First-principles data

Cu$_3$Ni$_4$Co in No. 10, (001) biaxial strain, ε = -1% by HSE → electronic DOS in a window of about ±0.2 eV centered on the Fermi energy 0.265 states/eV per atom, electron spin polarization in an energy window around E$_F$ -17.49 %, maximum local spin moment 2.193 μB
Sc$_5$Sb$_4$S in No. 71, -2.4% strain applied along the [010] axis by MS-B86bl → electronic DOS in a window of about ±0.2 eV centered on the Fermi energy 0.253 states/eV per atom
6R-TaSe2 in R3m, -1% biaxial strain in the (0001) plane by r2SCAN+D3(BJ) → electronic DOS in a window of about ±0.2 eV centered on the Fermi energy 0.591 states/eV per atom, strain energy per atom 2.815 meV/atom, average of the two in-plane principal stresses (tension taken as positive) -2.072 GPa
Mo$_2$Si in No. 162, (0001) biaxial strain, ε = -1.5% by r²SCAN → electronic DOS in a window of about ±0.2 eV centered on the Fermi energy 0.415 states/eV per atom, strain energy per atom 4.216 meV/atom, average of the two in-plane principal stresses (tension taken as positive) -2.374 GPa
InCo$_3$Mn$_2$ in No. 65 by optPBE-vdW → electronic DOS in a window of about ±0.2 eV centered on the Fermi energy 0.622 states/eV per atom, electron spin polarization in an energy window around E$_F$ 60.90 %, maximum local spin moment 2.763 μB
Au$_4$LaBa$_3$ in No. 123 by HSE12s → electronic DOS in a window of about ±0.2 eV centered on the Fermi energy 0.655 states/eV per atom
PdNb$_3$ in No. 223 by DFT-LDA → electronic DOS in a window of about ±0.2 eV centered on the Fermi energy 1.207 states/eV per atom
Ru3Ga2B2 in Cmmm, +1.2% uniaxial strain along [001] by optPBE-vdW → electronic DOS in a window of about ±0.2 eV centered on the Fermi energy 0.504 states/eV per atom
Ba2IrPtIn4 in Amm2, +1% uniaxial strain along [010] by vdW-DF-C09 (remark: doubtful) → electronic DOS in a window of about ±0.2 eV centered on the Fermi energy 0.419 states/eV per atom
Ga$_2$In in No. 139, +2% strain applied along the [100] axis by GGA-PBEsol (remark: doubtful: the k-mesh, or the interpolation on it, may be too coarse) → electronic DOS in a window of about ±0.2 eV centered on the Fermi energy 0.382 states/eV per atom, mean carrier speed at the Fermi energy 12.12 10⁵ m/s, strain energy per atom 1.381 meV/atom, tension-positive uniaxial stress 0.703 GPa
NiLa$_3$N$_3$ in No. 123 by HSE → electronic DOS in a window of about ±0.2 eV centered on the Fermi energy 0.112 states/eV per atom, Hill-averaged shear modulus G$_H$ 59.35 GPa, E$_{VRH}$ 154.1 GPa, stiffness matrix element C11 221.6 GPa, stiffness matrix element C12 73.53 GPa, stiffness matrix element C13 71.31 GPa
LiCaSb$_2$ in No. 139, fixed CaMgSb$_2$ cell by r²SCAN → electronic DOS in a window of about ±0.2 eV centered on the Fermi energy 0.715 states/eV per atom
AlGa in Pm-3m by r²SCAN → electronic DOS in a window of about ±0.2 eV centered on the Fermi energy 0.374 states/eV per atom, mean carrier speed at the Fermi energy 17.40 10⁵ m/s, energy difference ΔE with respect to the Amm2 phase 54.32 meV/atom
Mo$_3$Ta in No. 71 by GGA-PBEsol → electronic DOS in a window of about ±0.2 eV centered on the Fermi energy 0.463 states/eV per atom, mean carrier speed at the Fermi energy 7.596 10⁵ m/s
Ni$_8$Zr in No. 139 by PBEsol+SOC → electronic DOS in a window of about ±0.2 eV centered on the Fermi energy 1.352 states/eV per atom, maximum local spin moment 0.289 μB, max. abs. orbital moment on a single atom 0.024 μB
W3Ag2Ni in P4/mmm, on the lattice of W3Ir2Ni by HSE03 → electronic DOS in a window of about ±0.2 eV centered on the Fermi energy 0.818 states/eV per atom, Hill-averaged shear modulus G$_H$ 84.49 GPa, E$_{VRH}$ 231.8 GPa, stiffness matrix element C11 362.1 GPa, stiffness matrix element C12 246.5 GPa, stiffness matrix element C13 275.3 GPa
Pd$_3$V$_4$Ti$_2$ in No. 42, under +3% shear between [010] and [001] by vdW-DF2 → electronic DOS in a window of about ±0.2 eV centered on the Fermi energy 1.554 states/eV per atom, strain energy per atom 3.034 meV/atom, shear stress 2.007 GPa
AuPt$_3$La$_4$ in No. 25 by LDA+SOC → electronic DOS in a window of about ±0.2 eV centered on the Fermi energy 0.749 states/eV per atom
Y$_3$Sb$_2$Se in No. 71 by DFT-LDA → electronic DOS in a window of about ±0.2 eV centered on the Fermi energy 0.313 states/eV per atom
Na3Mg4Y in P4/mmm by GGA-PBEsol → electronic DOS in a window of about ±0.2 eV centered on the Fermi energy 0.690 states/eV per atom
Ta4AuC2As in P-6m2 by LDA (VWN) → electronic DOS in a window of about ±0.2 eV centered on the Fermi energy 0.366 states/eV per atom
FeTlSe$_2$ in No. 12, -1% strain applied along the [010] axis by DFT-LDA (remark: not the ground state; doubtful) → electronic DOS in a window of about ±0.2 eV centered on the Fermi energy 0.656 states/eV per atom
Ba2AgAuIn in Imm2, +2.4% uniaxial strain along [010] by r²SCAN → electronic DOS in a window of about ±0.2 eV centered on the Fermi energy 0.657 states/eV per atom, strain energy per atom 1.818 meV/atom, tension-positive uniaxial stress 0.854 GPa
D019 Fe3Ge in P63/mmc, +2.4% uniaxial strain along [0001], other dimensions held by r2SCAN-L → electronic DOS in a window of about ±0.2 eV centered on the Fermi energy 0.531 states/eV per atom, electron spin polarization in an energy window around E$_F$ -19.72 %, maximum local spin moment 2.297 μB; vs measured: unstrained Fe3Ge (hexagonal kagome, Mn3Sn type, P63/mmc): ordered moment = 2 μB (for Fe)
InB$_3$N$_2$As$_2$ in No. 187 by DFT-LDA → electronic DOS in a window of about ±0.2 eV centered on the Fermi energy 0.384 states/eV per atom
IrNi$_5$Ge$_3$ in No. 38 by DFT-LDA → electronic DOS in a window of about ±0.2 eV centered on the Fermi energy 0.392 states/eV per atom
Al$_2$NiRu in No. 123, (100) biaxial strain, ε = +1% by GGA-PBEsol → electronic DOS in a window of about ±0.2 eV centered on the Fermi energy 0.257 states/eV per atom, mean carrier speed at the Fermi energy 5.805 10⁵ m/s, strain energy per atom 2.958 meV/atom, average of the two in-plane principal stresses (tension taken as positive) 3.849 GPa
Al$_2$La$_4$O in No. 139, under +2.4% shear between [110] and [001] by SG4 → electronic DOS in a window of about ±0.2 eV centered on the Fermi energy 0.906 states/eV per atom
Rh2CoPtAl4 in R-3m, +1% biaxial strain in the (0001) plane by r²SCAN → electronic DOS in a window of about ±0.2 eV centered on the Fermi energy 0.218 states/eV per atom, electron spin polarization in an energy window around E$_F$ 34.38 %, maximum local spin moment 1.359 μB
Ni$_4$Ti$_3$ in No. 139 by GGA-PBEsol → electronic DOS in a window of about ±0.2 eV centered on the Fermi energy 1.091 states/eV per atom
Pt$_6$Sr$_2$Si in No. 12 by GGA-PBEsol → electronic DOS in a window of about ±0.2 eV centered on the Fermi energy 0.337 states/eV per atom, Hill-averaged shear modulus G$_H$ 55.29 GPa, E$_{VRH}$ 147.8 GPa, Hill-averaged Poisson ratio 0.337, polycrystalline longitudinal elastic wave velocity v$_l$ 4.013 km/s, isotropic aggregate V$_S$ 1.992 km/s
Pt$_5$IrMo$_2$ in No. 38, (001) biaxial strain, ε = -2% by DFT-LDA → electronic DOS in a window of about ±0.2 eV centered on the Fermi energy 0.868 states/eV per atom